First-principles data

crystal; space group; system; theory; formation energy [eV/atom]; measured
RbCo2O6; Fd-3m; -; r2SCAN; -0.86; -
W₅Si₃B; P6₃/mcm, No. 193; no spin; PBE; -0.13; -
Zr2RuPtSb2; Pmc21; -; r2SCAN; -0.76; -
Ta3N5; Cmcm; -; PBE; -1.04; formation enthalpy = -849.8 kJ/mol (powder, high-temperature oxide melt drop solution calorimetry)
half-Heusler ScNiSb; -; -; r2SCAN+rVV10; -0.99; -
RbLiCrO₄; P31c, No. 159; -; r2SCAN+U; -2.09; -
Rb₄CrSe₃; Cc, No. 9; -; r2SCAN; -1.09; -
KMgSb; P4/nmm; -; r2SCAN; -0.75; -
Ti5B4S3; P-6m2; -; PBE; -1.25; -
LiCu₂O₂; Cmmm, No. 65; -; r2SCAN; -1.08; LiCu2O2 (Pnma): formation enthalpy = -555.8 kJ/mol (powder, 298 K, HCl solution calorimetry at room temperature)
BaTh(BO₃)₂; R-3c, No. 167; -; r2SCAN; -3.24; -
NaMnH₃; Pm-3m, No. 221; -; r2SCAN; -0.14; -
YHfN₂; R-3m, No. 166; -; r2SCAN; -1.98; -
MgAg₂Sn; Pmmn, No. 59; -; PBE; -0.13; -
CsAu2As; Cmcm; -; r2SCAN; -0.45; -
TaW₂Tc; I-4, No. 82; -; r2SCAN; -0.08; -